Within PBEsol, monoclinic In2Al2PAs3 (Cm, monoclinic) (-0.8% [010] uniaxial strain) is found to have an a of 13.69 Å, a lattice constant b of 4.078 Å, a c lattice constant of 7.154 Å, a mass density of 4.553 g/cc, an average nearest-neighbor distance ⟨dNN⟩ of 2.465 Å and a shortest P nearest-neighbour distance of 2.409 Å.
Within PBEsol, tetragonal BST 50/50 (BaSrTi2O6) (P4/mmm, tetragonal) is found to have an a of 3.931 Å, a c lattice constant of 7.859 Å, a mass density of 5.697 g/cc and an average nearest-neighbor distance ⟨dNN⟩ of 2.117 Å.
monoclinic GeSi11 (Cm, monoclinic) was studied in PBE, where its a equals 12.87 Å, its lattice constant b equals 3.882 Å, its c lattice constant equals 10.98 Å, its mass density equals 2.554 g/cc, its average nearest-neighbor distance ⟨dNN⟩ equals 2.369 Å and its cell angle beta (conventional cell) equals 115.2 degrees.
tetragonal ordered Sc0.5Al0.5N (P4/mmm, tetragonal) was studied in PBE, where its a equals 3.063 Å, its c lattice constant equals 4.352 Å, its mass density equals 4.066 g/cc, its average nearest-neighbor distance ⟨dNN⟩ equals 2.166 Å, its shortest Sc nearest-neighbour distance equals 2.166 Å and its longest Sc–X distance (X = first-shell neighbor) equals 2.176 Å.
Within PBEsol, rhombohedral LaAlH6 (lanthanum aluminum hydride) (R-3m, rhombohedral) (biaxial ε∥ = +0.5%, (0001) plane) is found to have an a of 6.467 Å, a c lattice constant of 6.243 Å, a mass density of 3.788 g/cc, an average nearest-neighbor distance ⟨dNN⟩ of 1.821 Å, a shortest La nearest-neighbour distance of 2.403 Å and a longest La–X distance (X = first-shell neighbor) of 2.408 Å. In experiments on unstrained LaAlH6 (R-3m), a = 6.527, c = 6.321 Å (powder, diffraction refinement).
Within PBEsol, rhombohedral YSc2Al2N5 (yttrium scandium aluminum nitride) (R3m, rhombohedral) (biaxial ε∥ = -3%, (0001) plane) is found to have an a of 3.021 Å, a c lattice constant of 38.51 Å, a mass density of 4.958 g/cc, an average nearest-neighbor distance ⟨dNN⟩ of 2.142 Å, a shortest Sc nearest-neighbour distance of 2.185 Å and a longest Sc–X distance (X = first-shell neighbor) of 2.189 Å.
tetragonal GaSc4Al2N7 (gallium scandium aluminum nitride) (I4mm, tetragonal) (biaxial ε∥ = +2.25%, (110) plane) was studied in PBE, where its a equals 3.142 Å, its c lattice constant equals 30.86 Å, its mass density equals 4.381 g/cc, its average nearest-neighbor distance ⟨dNN⟩ equals 2.107 Å, its shortest N nearest-neighbour distance equals 1.998 Å and its longest N–X distance (X = first-shell neighbor) equals 2.440 Å.
Bi2Cr4O9 (Pbam) was studied in PBE+U, where its a equals 7.867 Å, its lattice constant b equals 8.456 Å and its c lattice constant equals 6.234 Å.
hexagonal ZrTa8AlC6 (zirconium tantalum aluminum carbide) (P-6m2, hexagonal) was studied in PBEsol, where its a equals 3.112 Å, its c lattice constant equals 24.86 Å, its mass density equals 13.04 g/cc, its average nearest-neighbor distance ⟨dNN⟩ equals 2.283 Å, its shortest Al nearest-neighbour distance equals 2.861 Å and its longest Al–X distance (X = first-shell neighbor) equals 3.112 Å.
trigonal HfVPtTe6 (hafnium vanadium platinum telluride) (P3m1, trigonal) (biaxial ε∥ = +1.5%, (0001) plane) was studied in PBE+D3(BJ), where its a equals 3.961 Å, its c lattice constant equals 17.54 Å, its mass density equals 8.292 g/cc, its average nearest-neighbor distance ⟨dNN⟩ equals 2.767 Å, its shortest Pt nearest-neighbour distance equals 2.675 Å and its longest Pt–X distance (X = first-shell neighbor) equals 2.683 Å.
2H-CuGaO2 (P63/mmc) was studied in LDA, where its a equals 2.942 Å, its c lattice constant equals 11.32 Å, its mass density equals 6.467 g/cc and its average nearest-neighbor distance ⟨dNN⟩ equals 1.862 Å. In experiments on CuGaO2 (R-3m), the density is 6.034 g/cm³ (X-ray).
orthorhombic TiNiSi (biaxial ε∥ = -1.5%, (100) plane) was studied in PBE, where its a equals 6.231 Å, its lattice constant b equals 3.609 Å, its c lattice constant equals 6.924 Å, its mass density equals 5.744 g/cc, its average nearest-neighbor distance ⟨dNN⟩ equals 2.380 Å and its shortest Ni nearest-neighbour distance equals 2.282 Å. When TiNiSi (Pnma) is measured, a = 6.139 Å (powder, Guinier X-ray diffraction, on the paper's own axes).
orthorhombic intermetallic ScFeRh (Imma, orthorhombic) (biaxial ε∥ = +3%, (001) plane) was studied in PBE, where its a equals 4.967 Å, its lattice constant b equals 5.548 Å, its c lattice constant equals 6.924 Å, its mass density equals 7.091 g/cc, its average nearest-neighbor distance ⟨dNN⟩ equals 2.625 Å and its shortest Fe nearest-neighbour distance equals 2.484 Å.
CoPdSi2 (P4/mmm) was studied in PBEsol, where its a equals 2.812 Å, its c lattice constant equals 6.151 Å, its mass density equals 7.564 g/cc and its average nearest-neighbor distance ⟨dNN⟩ equals 2.461 Å.
In6PAs5 (P3m1) (-1.2% biaxial strain in the (0001) plane) was studied in r2SCAN, where its a equals 4.244 Å, its c lattice constant equals 21.18 Å, its mass density equals 5.499 g/cc, its average nearest-neighbor distance ⟨dNN⟩ equals 2.606 Å, its shortest P nearest-neighbour distance equals 2.560 Å and its longest P–X distance (X = first-shell neighbor) equals 2.583 Å.
trigonal MgHgZn2S4 (magnesium mercury zinc sulfide) (P3m1, trigonal) (biaxial ε∥ = -1.2%, (0001) plane) was studied in PBE, where its a equals 3.934 Å, its c lattice constant equals 13.23 Å, its mass density equals 4.532 g/cc, its average nearest-neighbor distance ⟨dNN⟩ equals 2.395 Å, its shortest Hg nearest-neighbour distance equals 2.541 Å and its longest Hg–X distance (X = first-shell neighbor) equals 2.550 Å.
copper monobromide-IV (biaxial ε∥ = +1.5%, (001) plane) was studied in PBE+D3(BJ), where its a equals 3.853 Å and its longest Cu–X distance (X = first-shell neighbor) equals 2.724 Å.
Within PBE, rhombohedral Ru2IrNiSi8 (ruthenium iridium nickel silicide) (R3m, rhombohedral) (at 10 GPa) is found to have an a of 3.781 Å, a c lattice constant of 40.81 Å, a mass density of 6.681 g/cc, an average nearest-neighbor distance ⟨dNN⟩ of 2.369 Å, a shortest Ir nearest-neighbour distance of 2.384 Å and a longest Ir–X distance (X = first-shell neighbor) of 2.500 Å.
Within r2SCAN, tetragonal LaRh2As2 (lanthanum rhodium arsenide) (P4/nmm, tetragonal) (biaxial ε∥ = +0.75%, (001) plane) is found to have an a of 4.359 Å, a c lattice constant of 9.852 Å, a mass density of 8.776 g/cc, an average nearest-neighbor distance ⟨dNN⟩ of 2.636 Å, a shortest As nearest-neighbour distance of 2.455 Å and a longest As–X distance (X = first-shell neighbor) of 2.555 Å. Measurements on unstrained LaRh2As2 (tetragonal CaBe2Ge2-type, P4/nmm) find a = 4.313, c = 9.879 Å (powder XRD).
Within PBEsol, rhombohedral Ga3AlP3As (R3m, rhombohedral) (biaxial ε∥ = +2%, (0001) plane) is found to have an a of 3.965 Å, a c lattice constant of 37.77 Å, a mass density of 3.914 g/cc, an average nearest-neighbor distance ⟨dNN⟩ of 2.376 Å, a shortest As nearest-neighbour distance of 2.438 Å and a longest As–X distance (X = first-shell neighbor) of 2.452 Å.
Within PBEsol, CoAu2Cu (C2/m) is found to have an a of 8.649 Å, a lattice constant b of 2.740 Å, a c lattice constant of 4.903 Å, a mass density of 14.99 g/cc, an average nearest-neighbor distance ⟨dNN⟩ of 2.656 Å and a cell angle beta (conventional cell) of 99.92 degrees.
trigonal ordered MoS1.25Se0.75 (P3m1, trigonal) (biaxial ε∥ = -1%, (0001) plane) was studied in rev-vdW-DF2, where its a equals 3.184 Å, its c lattice constant equals 25.28 Å, its mass density equals 5.841 g/cc, its average nearest-neighbor distance ⟨dNN⟩ equals 2.437 Å, its shortest Mo nearest-neighbour distance equals 2.405 Å and its longest Mo–X distance (X = first-shell neighbor) equals 2.525 Å.
monoclinic Fe3NiC4 (iron nickel carbide) (Cm, monoclinic) was studied in PBE (remark: doubtful), where its a equals 7.421 Å.
Within rev-vdW-DF2, trigonal NbMoSSe3 (P3m1, trigonal) (biaxial ε∥ = -0.5%, (0001) plane) is found to have an a of 3.321 Å, a c lattice constant of 12.76 Å, a mass density of 6.236 g/cc, an average nearest-neighbor distance ⟨dNN⟩ of 2.529 Å, a shortest Mo nearest-neighbour distance of 2.435 Å and a longest Mo–X distance (X = first-shell neighbor) of 2.553 Å.
Within PBEsol, hexagonal lanthanum sesquioxide (biaxial ε∥ = -3%, (0001) plane) is found to have an a of 3.787 Å, a c lattice constant of 6.269 Å, a mass density of 6.946 g/cc, an average nearest-neighbor distance ⟨dNN⟩ of 2.374 Å, a shortest O nearest-neighbour distance of 2.299 Å and a longest O–X distance (X = first-shell neighbor) of 2.676 Å. When unstrained La2O3 (P-3m1) is measured, the density is 6.51 g/cm³ (theoretical full density). When unstrained La2O3 (hexagonal, P-3m1) is measured, a = 3.937, c = 6.13 Å.
Within PBEsol, rhombohedral intermetallic TaCo3 (R-3m, rhombohedral) (biaxial ε∥ = +1.2%, (0001) plane) is found to have an a of 5.151 Å, a c lattice constant of 18.36 Å, a mass density of 12.68 g/cc, an average nearest-neighbor distance ⟨dNN⟩ of 2.467 Å, a shortest Ta nearest-neighbour distance of 2.538 Å and a longest Ta–X distance (X = first-shell neighbor) of 2.581 Å. Measurements on unstrained TaCo3 (α, Cu3Au type, Pm-3m) find a density of 12.25 g/cm³ (X-ray density, metastable phase, X-ray diffraction). Measurements on unstrained TaCo3 (R-3m) find a = 5.186, c = 18.87 Å (diffraction).
Within PBEsol, tetragonal Sc2InAlN4 (scandium indium aluminum nitride) (P4/mmm, tetragonal) is found to have an a of 3.143 Å, a c lattice constant of 8.896 Å, a mass density of 5.435 g/cc and an average nearest-neighbor distance ⟨dNN⟩ of 2.104 Å.
Within PBEsol, monoclinic FeCoSi2 (iron cobalt silicide) (P2_1, monoclinic) is found to have an a of 4.406 Å, a lattice constant b of 4.403 Å, a c lattice constant of 4.408 Å, a mass density of 6.639 g/cc, an average nearest-neighbor distance ⟨dNN⟩ of 2.276 Å and a cell angle beta (conventional cell) of 90.30 degrees.
Within PBE+D3(BJ), SbTaAs2Cl2 (P3m1) is found to have an a of 3.478 Å, a c lattice constant of 12.92 Å, a mass density of 6.422 g/cc, an average nearest-neighbor distance ⟨dNN⟩ of 2.684 Å, a shortest Sb nearest-neighbour distance of 2.720 Å and a longest Sb–X distance (X = first-shell neighbor) of 2.928 Å.
orthorhombic NaZnHCl2 (Pmmm, orthorhombic) was studied in PBEsol, where its a equals 3.407 Å, its lattice constant b equals 3.528 Å, its c lattice constant equals 6.974 Å, its mass density equals 3.175 g/cc and its average nearest-neighbor distance ⟨dNN⟩ equals 2.293 Å.
Within r2SCAN, C15 CaPd2 is found to have an a of 7.680 Å, a mass density of 7.417 g/cc, an average nearest-neighbor distance ⟨dNN⟩ of 2.872 Å, a shortest Pd nearest-neighbour distance of 2.715 Å and a longest Pd–X distance (X = first-shell neighbor) of 2.715 Å. In experiments on it, a = 7.665 Å (C15 Cu2Mg type).
Within PBE, orthorhombic intermetallic Ni5Ga3Sn2 (Cmcm, orthorhombic) is found to have an a of 4.109 Å, a lattice constant b of 12.33 Å and a c lattice constant of 11.48 Å.